When TiVB₂ (Pmc2₁) (at 5 GPa) is calculated with r²SCAN, the D(E) averaged from about 0.2 eV below to about 0.2 eV above EF is 0.401 states/eV per atom.
When Zn2Pb4I11Br (Pm) is calculated with rVV10 (remark: without LO-TO splitting), the ω_max(Γ) is 270 cm-1.
When InGa₃P₄ (P3m1) is calculated with PET-MAD-S 1.6 (machine-learned potential), the E_form is -0.45 eV/atom.
We ran r²SCAN on HfZr₂Ag (P4/mmm) (-1% equibiaxial strain in (110)) and found that its volume is 21.2 Å3/atom.
Measurements on NiTe2 (P-3m1) find a volume of 22.94 Å³/atom (diffraction). We ran rVV10 on NiTe₂ (R3̄m) and found that its volume is 26.4 Å3/atom.
We ran r²SCAN on MnRh4Au (P-1) and found that its D(E) averaged from about 0.4 eV below to about 0.4 eV above EF is 1.222 states/eV per atom, its spin polarization around the Fermi energy is 0.10 % and its maximum site-projected spin moment is 3.933 μB.
We ran r²SCAN on Mg₄Pt₂Ag (R3̄m) (-1.6% equibiaxial strain in (0001)) and found that its ε⊥ (normal to the (0001) plane) is 1.612 %.
When Cd₂SnSe₃S (Cm) (uniaxially strained by +3.6% along [001], zero transverse strain) is calculated with GLLB-SC, the theoretical minimum direct energy gap is 2.356 eV.
When YRh₂B₂C (I4/mmm) (at 20 GPa) is calculated with HSE06, the min. optical phonon freq. at Γ (imag. as negative) is 125.5 cm-1.
When TiVO₃ (Pm3̄m) is calculated with PBEsol (remark: not the ground state), the volume is 10.1 Å3/atom.
When Ag2HgGeO4 (C2) is calculated with vdW-DF-cx (remark: doubtful: it includes the strain energy of another functional's geometry), the relative energy vs. Fmm2 ordering is -23.32 meV per atom.
When Kr (Fm3̄m) (at 6 GPa) is calculated with HSE06+D3, the volume is 30.9 Å3/atom.
We ran SevenNet-l3i5 (machine-learned potential) on UWN4 (P4/mmm) (+1% biaxial strain in the (001) plane) and found that its min. optical phonon freq. at Γ (imag. as negative) is -219.2 cm-1.
When Nb₂Sn₃SSe₉ (P3m1) (+4.5% equibiaxial strain in (0001)) is calculated with r2SCAN+rVV10, the volume is 25.6 Å3/atom.
When Mg2ZrSiO6 (R3) is calculated with HLE17, the theoretical electronic band gap is 4.82 eV.
We ran DD-PBE0 on Na₂MnSnTe₄ (P4̄) and found that its theoretical electronic band gap is 1.16 eV.
When VPdS₂ (P6̄m2) is calculated with HSE06, the min. optical phonon freq. at Γ (imag. as negative) is 116.5 cm-1.
Measurements on unstrained CdSe (P63mc) find a band gap of 1.74 eV (300 K). We ran GW (G0W0@HSE06) on CdSe (I-43m) (on the lattice of HgSe) and found that its theoretical electronic band gap is 2.32 eV.
In the lab, WSe2 (1H monolayer, P63/mmc) shows a hole mass of 0.4 m_e (monolayer, doped, scanning SET compressibility). We ran rev-vdW-DF2 on 2H-WSe₂ ([11̄00], [112̄0] shear strain component = +2.25%) and found that its hole effective mass mh* harmonically averaged over directions is 0.896 m_0, its median of the energy distribution of optical transitions is 3.995 eV, its strain energy per atom is 2.500 meV per atom and its tangential stress is 1.725 GPa.
We ran r²SCAN on O3-LiNiO₂ (at 8 GPa) and found that its net magnetic moment μ is 0.25 Bohr magnetons per atom.
We ran PET-MAD-S 1.6 (machine-learned potential) on Ta₆Sn₂As (P6̄2m) and found that its min. optical phonon freq. at Γ (imag. as negative) is 73.26 cm-1.
When Nb3As2 (P4/m) is calculated with SevenNet-l3i5 (machine-learned potential), the arithmetic mean of the Voigt and Reuss shear moduli is 58.68 GPa, the aggregate Young's modulus Y (VRH) is 157.5 GPa, the elastic stiffness constant C11 is 246.3 GPa, the elastic stiffness constant C12 is 129.9 GPa, the elastic stiffness constant C13 is 134.2 GPa and the elastic stiffness constant C33 is 211.4 GPa.
When Ti2Ta2N3 (I4/mmm) is calculated with PET-OMat-S (machine-learned potential), the volume is 11.4 Å3/atom.
We ran r²SCAN on Al₃B₃Sb₄As₂ (P3m1) and found that its E_form is 0.14 eV/atom.